DFT results

1. Pt4ZrHfSc2La2 in C222, No. 21: PET-MAD-S 1.6 (machine-learned potential) mean atomic volume 23 Å^3/atom
2. NiVY2O6 in R-3, No. 148: MACE-MPA-0 (machine-learned potential) (remark: without LO-TO splitting) ω_max(Γ) 697 cm^-1
3. hcp Nb in P63/mmc: LDA (VWN) (remark: doubtful: it includes the strain energy of another functional's geometry) structural energy difference ΔE relative to the bcc phase 322.3 meV per atom
4. double perovskite WNiBa2O6: DFT (PBEsol) G_H 74.91 GPa, E_Hill 192.3 GPa, elastic constant C11 229.5 GPa, elastic constant C12 107.7 GPa, elastic constant C44 86.03 GPa, maximum local spin moment 1.580 μ_B [observed: ordered moment 2.3 μB (perovskite, for Ni, neutron diffraction)]
5. Ca2Co2N3 in C2/m, at 10 GPa: DFT (r2SCAN) net magnetic moment μ 0.2 μB per atom
6. Lu4AgLi3Se8 in P-3m1, No. 164: DFT (r2SCAN) mean atomic volume 23 Å^3/atom
7. PbHgCu2Se2Te2 in C2, No. 5: MACE-MPA-0 (machine-learned potential) lowest zone-centre optic mode frequency (negative when imaginary) 32.72 cm^-1
8. La2Sn2O7 in Fd-3m, -3% uniaxial strain along [110]: hybrid DFT (HSE06) ρ_calc 6.886 g/cc, mean nearest-neighbor separation 2.125 Å, smallest first-neighbour distance of tin 2.035 Å, longest center-to-vertex distance in the Sn coordination polyhedron 2.088 Å, average Poisson strain 0.857 %
9. Sn2GePb5 in Amm2, No. 38: DFT (r2SCAN) ρ_calc 7.396 g/cc, mean nearest-neighbor separation 2.851 Å, unit cell dimension a 4.732 Å, length of lattice vector b 9.518 Å, c 13.42 Å, average distance from the Pb site to its 4 nearest neighbors 2.920 Å
10. chalcopyrite CuGaTe2 in I-42d, +1% uniaxial strain along [110], other dimensions held: GLLB-SC directionally averaged hole effective mass (harmonic mean) 0.163 m_0 [observed: CuGaTe2 (I-42d): hole mass 0.65 m_e (powder, doped, 300 K, density-of-states mass from measured Seebeck and Hall data)]
11. C7H7Cl2CuN7 in P-1, No. 2, under an applied pressure of 3 GPa: HSE06+D3(BJ) net magnetic moment μ 0.0 μB per atom
12. Pb2HgS3 in Immm: DFT (r2SCAN) formation enthalpy -0.5 eV atom⁻¹
13. AlPd2Nb in P4/mmm, No. 123: PET-OMat-S (machine-learned potential) elastic constant C44 101.5 GPa, ν_H 0.306, polycrystalline longitudinal sound velocity 5.464 km s⁻¹, v_t (polycrystal) 2.887 km s⁻¹, Θ_D (elastic) 386.0 K
14. Fe2YGeP in I4mm, No. 107, under uniaxial strain of +2.4% in the [110] direction, other dimensions fixed: DFT (PBEsol) electronic DOS in a window of about ±0.2 eV centered on the Fermi energy 0.563 states/eV per atom, energy difference ΔE with respect to the unstrained lattice 7.622 meV per atom, axial stress under uniaxial loading (tensile positive) 7.033 GPa
15. Sr2Hg2InGa5 in C2: r2SCAN+SOC mean atomic volume 23 Å^3/atom
16. ZrCu2Sn in P63/mmc: hybrid DFT (HSE06) (remark: doubtful: it includes the strain energy of another functional's geometry) formation enthalpy -0.3 eV atom⁻¹